Computed values

compound & space group & case & theory & remark & calculated min. direct gap [eV] & observed \\
\hline
ordered Hf₀.₅Ti₀.₅SnS₄ & C2/m, #12 & strained +4.5% in shear between [100] and [010] & GGA-PBEsol & doubtful: the gap is so narrow that the bands may be crossed or inverted & 0.099 & - \\
MgSiN₂ & P3m1, #156 & - & r²SCAN & - & 2.162 & MgSiN2 (Pna21): smallest direct gap = 6.35 eV (film, optical transmittance) \\